DFT results

compound  symmetry  system  theory  volume [Å³/atom]  experimental value
rhombohedral indium sesquioxide  -  -  PET-MAD-S 1.6 (machine-learned potential)  12.7  volume 12.61 Å³/atom (diffraction)
As2 In6 P3 Sb1  P3m1  -0.5% biaxial strain parallel to (0001)  MACE-MPA-0+D3(BJ) (machine-learned potential)  28.0  -